Computed values

1. Cs2CdSeSO6 (R-3m), R-3m order with 100% unlike pairs: r²SCAN mean atomic volume 18.3 A^3/atom
2. CGe3Pb2Sn2 (R3m): r²SCAN mean atomic volume 27.1 A^3/atom
3. CoFePt2 (P4/mmm): PBEsol mean atomic volume 13.2 A^3/atom
4. MgO7Zn6 (C2/m): MACE-MPA-0+D3(BJ) (machine-learned potential) mean atomic volume 9.9 A^3/atom
5. BiO2Y2 (I4/mmm), -0.75% biaxial strain in the (001) plane: PET-OMAD-S (machine-learned potential) mean atomic volume 19.4 A^3/atom
6. N2TiW (R-3m): PBEsol mean atomic volume 9.6 A^3/atom
7. W4MoN5 (P-6m2), -2% biaxial strain in the (0001) plane: SevenNet-0 (machine-learned potential) mean atomic volume 10.1 A^3/atom
8. O5PbS2 (P21/c): PBEsol mean atomic volume 14.8 A^3/atom
9. CdO3SZn3 (Pm): PBEsol mean atomic volume 14.7 A^3/atom
10. NbSnTe6Ti (Cm): PBE+D3(BJ) mean atomic volume 27.3 A^3/atom
11. BaFe2Te3 (Cmcm): LDA mean atomic volume 26.1 A^3/atom
12. Ge2O3Zn (P4mm): rev-vdW-DF2 mean atomic volume 14.9 A^3/atom
13. O3P4Si3Y2 (P-421m): SevenNet-0 (machine-learned potential) mean atomic volume 18.4 A^3/atom
14. BaCaMg4P4 (P2/m), +2% biaxial strain in the (100) plane: MACE-MPA-0 (machine-learned potential) mean atomic volume 23.9 A^3/atom
15. BrI2PbRb (Pmmm), at 1.5 GPa: PET-OMAD-S+D3(BJ) (machine-learned potential) mean atomic volume 37.4 A^3/atom
16. SnGe3 (P3m1), +1% uniaxial strain along [0001]: LDA mean atomic volume 25.1 A^3/atom
17. Ge: PBE mean atomic volume 23.8 A^3/atom; vs lab value: volume 22.63 Å³/atom (diffraction)
18. GeNi4Si3 (Pm): MACE-MPA-0 (machine-learned potential) mean atomic volume 12.5 A^3/atom
19. CdMgO4Pb2 (I4mm): r2SCAN+rVV10 mean atomic volume 17.5 A^3/atom
20. Hg5S3Se2 (R3m), -1% biaxial strain in the (0001) plane: PW91 mean atomic volume 28.2 A^3/atom
21. Hf3O8Sn (Pmm2): MACE-MPA-0 (machine-learned potential) mean atomic volume 11.4 A^3/atom
22. HgS5Zn4 (R3m), -0.5% uniaxial strain along [1-100]: PBEsol mean atomic volume 20.3 A^3/atom
23. Pb6SeTe5 (C2/m), -1.2% biaxial strain in the (100) plane: PBE mean atomic volume 34.0 A^3/atom
24. CsP2Ti2 (I4/mmm): PET-OMat-S (machine-learned potential) mean atomic volume 27.1 A^3/atom
25. B2 RuAl (Pm-3m): r²SCAN mean atomic volume 13.3 A^3/atom; vs lab value: volume 13.39 Å³/atom (diffraction)
26. PtSiZr (Pnma): MACE-MPA-0 (machine-learned potential) mean atomic volume 16.6 A^3/atom; vs lab value: volume 16.17 Å³/atom (295 K, diffraction)
27. BrSbSn (P3m1): LDA mean atomic volume 30.1 A^3/atom
28. orthorhombic Ni2Si, +3% biaxial strain in the (001) plane: PET-MAD-S 1.6 (machine-learned potential) mean atomic volume 11.0 A^3/atom; vs lab value: unstrained Ni2Si (Pnma): volume 10.92 Å³/atom (diffraction)
29. GeHfPt (P-62m), at 2 GPa: LAK mean atomic volume 17.2 A^3/atom
30. C2NbTi (P4/mmm): PBE mean atomic volume 10.8 A^3/atom
31. CrMo3N4 (C2/m), +1.5% uniaxial strain along [0001]: PET-OMat-S (machine-learned potential) mean atomic volume 9.7 A^3/atom
32. C2MoSi (R3m): PBE mean atomic volume 11.7 A^3/atom